Computed values

1. Al4Te2SeS (space group P3m1): PBE+D3(BJ) volume 26.6 Å³ per atom
2. HfZrRe2Si2 (space group Amm2): SevenNet-0 (machine-learned potential) volume 16.1 Å³ per atom
3. MnCo3 (space group R-3m, #166): r²SCAN volume 11.5 Å³ per atom
4. Nb3MoN4 (space group Pmm2, #25), ε_[010] = +4.5%, uniaxial: r²SCAN volume 11.0 Å³ per atom
5. LaSb3O9 (space group C222_1, #20): GGA-PBEsol volume 17.6 Å³ per atom [measured: LaSb3O9 (P21/m): volume 13.25 Å³/atom (293 K, diffraction)]
6. Ba2SnZrO6 (space group P4/mmm): SevenNet-0 (machine-learned potential) volume 15.1 Å³ per atom
7. t-zirconium oxide, ε_[110] = -1.5%, uniaxial: GGA-PBEsol volume 11.0 Å³ per atom [measured: unstrained ZrO2 (P42/nmc): volume 11.13 Å³/atom (diffraction)]
8. Cr2SbTe (space group P-6m2, #187): AM05 volume 19.8 Å³ per atom
9. WTaS4 (space group P-6m2, #187): rev-vdW-DF2 volume 18.6 Å³ per atom
10. ordered MoSe1.5Te0.5 (space group P3m1, #156), ordered P3m1 structure with 6% unlike-atom pairs: PBE+D3(BJ) volume 20.7 Å³ per atom
11. B1 cesium iodide: GGA-PBE volume 60.8 Å³ per atom [measured: CsI (Pm-3m): volume 47.62 Å³/atom (diffraction)]
12. CuAu-ordered Ga2SbAs (space group P-4m2): LDA volume 25.3 Å³ per atom
13. strontium lanthanum gallate (space group I4mm, #107), under biaxial strain of +0.75% in the (110) plane: GGA-PBEsol volume 13.3 Å³ per atom
14. NiHg4 (space group Im-3m), at 4.5 GPa: GGA-PBEsol volume 20.7 Å³ per atom
15. Al2B2N3As (space group Cm, #8): GGA-PBEsol volume 11.7 Å³ per atom
16. InPS4 (space group I-4, #82): PET-OMAD-S+D3(BJ) (machine-learned potential) volume 22.2 Å³ per atom [measured: volume 23.87 Å³/atom (diffraction)]
17. Zn2InAl3O8 (space group R-3m), at 8 GPa: GGA-PBEsol volume 9.9 Å³ per atom
18. B2 PtAl: GGA-PBE volume 14.7 Å³ per atom
19. NaCrO2 (space group C2/m): GGA-PBEsol volume 10.0 Å³ per atom
20. YLuSe2F2 (space group R-3m, #166), under biaxial strain of -1.6% in the (0001) plane: GGA-PBE volume 20.5 Å³ per atom
21. HfZrTiN3 (space group C2/m, #12): PET-OMat-S (machine-learned potential) volume 11.2 Å³ per atom
22. ordered In0.4Ga0.2Al0.4As (space group Cm, #8): GGA-PBEsol volume 24.8 Å³ per atom
23. lithium chromium titanate (space group Imma, #74), under biaxial strain of +2.4% in the (010) plane: GGA-PBEsol volume 10.4 Å³ per atom
24. Pb2CGe (space group R3m, #160): GGA-PBE volume 25.9 Å³ per atom
25. CuPt-ordered InGaSb2 (space group R3m), +1.5% biaxial strain in the (0001) plane: r²SCAN volume 32.8 Å³ per atom
26. Pb2BiTaO6 (space group P4/mmm, #123): SevenNet-0 (machine-learned potential) volume 15.7 Å³ per atom
27. ThCoGa4 (space group Cmcm, #63), ε_[001] = -3%, uniaxial: r2SCAN+SOC volume 17.4 Å³ per atom
28. ilmenite cadmium titanium oxide, under biaxial strain of +2% in the (0001) plane: LDA volume 11.7 Å³ per atom [measured: unstrained CdTiO3 (R-3): volume 11.85 Å³/atom (diffraction)]
29. ordered CuIn0.5Al0.5O2 (space group P-3m1, #164), under biaxial strain of +1% in the (10-10) plane: GGA-PBEsol volume 11.9 Å³ per atom
30. InGaS2 (space group I222): LDA volume 21.2 Å³ per atom
31. cubic cerium(IV) oxide, under biaxial strain of +0.5% in the (001) plane: PET-OMat-S+D3(BJ) (machine-learned potential) volume 13.4 Å³ per atom [measured: unstrained CeO2 (Fm-3m): volume 13.18 Å³/atom (298 K, diffraction)]
32. Pb2SnTiO6 (space group P21/c), +1.5% biaxial strain in the (001) plane: PET-OMAD-S (machine-learned potential) volume 12.9 Å³ per atom